According to PBEsol, Cu21GeSi2 (space group Immm) has an isotropic aggregate V_P of 5.239 km s⁻¹, an isotropic aggregate V_S of 2.516 km s⁻¹ and a Debye temperature from elastic constants of 373.0 K. According to PBEsol, a Zn-on-Ga substitution (ZnGa) in magnesium rhodium gallium boride Mg2Rh5GaB2 (space group P4/mbm) (1/4 substitution) has a D(E) averaged from about 0.4 eV below to about 0.4 eV above E_F of 0.305 states/eV per atom. At the LC-ωPBE level, Nb3VO10 (space group P1) (remark: doubtful: it includes the strain energy of another functional's geometry) shows an energy of mixing ΔE_mix (reference states: Nb2O5 and V2O5, both in space group C2/m) of 29.16 meV/atom. At the rVV10 level, an ultrathin sheet of vanadium tin sulfide VSn2S6 (space group R-3) (thickness 1 layer) shows a formation enthalpy of -0.50 eV per atom. At the OFR2 level, the hafnium titanium niobium silicide Hf2TiNbSi8 (space group Pm) shows a D(E) averaged from about 0.4 eV below to about 0.4 eV above E_F of 0.363 states/eV per atom. At the PET-OMat-S (machine-learned potential) level, the platinum boride Pt2B (space group Pnnm) shows a lowest optical phonon frequency at Γ (imaginary shown as negative) of 73.40 1/cm. According to r2SCAN, the (11-20) surface of ScInS2 (space group R-3m) (5.5 Å film) has an IP of 4.44 eV. At the WC level, Hf3AlC2 MAX phase (space group P63/mmc) shows a D(E) averaged from about 0.4 eV below to about 0.4 eV above E_F of 0.257 states/eV per atom. According to PET-MAD-S 1.6 (machine-learned potential), Cd6SSe4Te (space group C2) has a bulk elastic modulus of 47 GPa. At the PET-OMat-S (machine-learned potential) level, the potassium lithium antimonide KLi2Sb (space group Pmmn) shows a formation enthalpy of -0.57 eV per atom. According to HSEsol, an ultrathin sheet of Bi2GaSbTe6 (space group Pm) (2 ML) has a theoretical VBM–CBM gap of 0.39 eV. According to rev-vdW-DF2, the cadmium manganese bromide CdMn2Br6 (space group C2/m) has a volume per atom of 27.5 A^3/atom. According to N12-SX, copper indium sulfide (11-20) (space group R3m) (film thickness 9.7 Å) has a conduction band minimum below the vacuum level of 4.09 eV. In the lab, CuInS2 (chalcopyrite, I-42d) shows an electron affinity of 4.04 eV. According to PBEsol, a neutral N vacancy in BaCeN2 (space group P63/mmc) (32-atom cell) has a mean outward displacement of first-shell atoms from the defect site of 0.083 angstrom and a maximum change in position of a host atom of 0.087 angstrom. According to B3LYP, In substituting for Ge in GeS2 (space group P42/nmc) (1 in 18) has a largest on-site spin moment of 0.070 Bohr magnetons. According to r2SCAN, a neutral vacancy on the Pb sublattice (VPb) (site 1 of 3) in ordered PbSe0.6Te0.4 (space group Immm) (30-atom supercell) has a mean outward displacement of first-shell atoms from the defect site of 0.062 angstrom and a maximum change in position of a host atom of 0.163 angstrom. According to r2SCAN, a neutral vacancy on the Mo sublattice (v_Mo) in intermetallic V6MoFe (space group Pm-3) (32-atom supercell) has a D(E) averaged from about 0.4 eV below to about 0.4 eV above E_F of 1.067 states/eV per atom. At the HSE06 level, a neutral vacancy on the vanadium sublattice (v_V) in intermetallic V2Ir3Zn (space group P4/mmm) (24-atom supercell, referenced to the pure elements) (remark: doubtful: it includes the strain energy of another functional's geometry) shows an E_form of 2.34 eV. According to DD-RSH-CAM, MoSSe (space group P3m1) has a theoretical largest gap near E_F of 1.052 eV and a theoretical energy of the lowest unoccupied state relative to the highest occupied state of 1.052 eV. As measured, MoSSe (Janus 1H monolayer, P3m1) has an optical gap of 1.75 eV (monolayer, 77 K, photoluminescence). According to r2SCAN, a (100) slab of palladium indium arsenide Pd3In2As (space group Cmc2_1) (film thickness 17.4 Å) (remark: doubtful: the cells may differ in a second way, such as a distortion that only some of them made, so their differences needn't come from the stated change) has a work function φ of 4.21 eV. At the LDA level, intermetallic Mg4Co3IrSn4 (space group I-42m) shows a D(E) averaged from about 0.4 eV below to about 0.4 eV above E_F of 0.611 states/eV per atom, a near-E_F spin polarization of 1.71 % and a largest on-site spin moment of 0.214 Bohr magnetons. At the GAM level, a neutral vacancy on the O sublattice (VO) (site 2 of 3) in ruthenium oxide Ru2O5 (space group C2/m) (28-atom supercell) shows a D(E) averaged from about 0.4 eV below to about 0.4 eV above E_F of 0.550 states/eV per atom. At the PBEsol level, a substitutional Pb atom (PbGe) in lonsdaleite germanium (1/48 substitution) shows a theoretical energy of the lowest unoccupied state relative to the highest occupied state of 0.000 eV. At the vdW-DF2 level, intermetallic NbW2Mo3 (010) (space group Cmmm) (film thickness 19.0 Å) shows a D(E) averaged from about 0.2 eV below to about 0.2 eV above E_F of 0.850 states/eV per atom.